rocksalt LaS was studied in r²SCAN+rVV10, where its atomic volume equals 25.2 Å^3/atom. In experiments on LaS (Fm-3m), the volume is 25.08 Å³/atom (diffraction). monoclinic Ba3 O6 Te1 (P2$_{1}$/c, monoclinic) was studied in r2SCAN, where its net magnetization equals 0.00 μB per atom. monoclinic Ba4 N2 Na1 Tl1 (Cm, monoclinic) was studied in PBEsol, where its formation energy from the elements equals -0.43 eV/atom. RbBe2F5 (P321) was studied in r2SCAN, where its atomic volume equals 14.4 Å^3/atom. When RbBe2F5 (P1) is measured, the volume is 14.31 Å³/atom (diffraction). Within HSE06, rhombohedral Ga1 O6 Sn2 Ta1 (R3, rhombohedral) is found to have a calculated band gap of 2.70 eV. Within r²SCAN+rVV10, BaBi7Te2 (R-3m) is found to have an atomic volume of 35.6 Å^3/atom. rhombohedral Cu1 Lu1 Te2 (R3m, rhombohedral) was studied in r²SCAN+rVV10, where its atomic volume equals 27.5 Å^3/atom. Within r2SCAN, CuZn4PS3 (R3m) is found to have an atomic volume of 18.6 Å^3/atom. trigonal Nb3 S8 Sc1 (P-3m1, trigonal) was studied in r2SCAN, where its formation energy from the elements equals -1.32 eV/atom. Within PBEsol, tetragonal C1 N2 O1 Zr4 (I4/mmm, tetragonal) is found to have a phonon-limited resistivity along the most conductive direction at 300 K of 12.02 μΩ·cm, a ρ$_{max}$/ρ$_{min}$ over crystal directions of 2.21 and a ρ(300 K) for 8 nm × 8 nm wire of 18.7 μΩ·cm. rhombohedral O3 Sr1 Ti1 (R3m, rhombohedral) was studied in G0W0@r²SCAN, where its lowest direct r2SCAN+G0W0 bandgap equals 4.21 eV and its r2SCAN-based G0W0 direct–fundamental gap difference equals 0.45 eV. Measurements on O3 Sr1 Ti1 (perovskite, Pm-3m) find a smallest direct gap of 3.75 eV (ellipsometry). Within r²SCAN+rVV10, tetragonal ordered SnSe$_{0.5}$S$_{0.5}$ (P4/mmm, tetragonal) is found to have a density of 5.67 g/cc, an energy above the convex hull of competing phases of 80 meV/atom, an E$_{coh}$ per atom of 3.60 eV/atom and an electronic density of states at the Fermi level N(E$_{F}$) of 0.02 per eV per atom.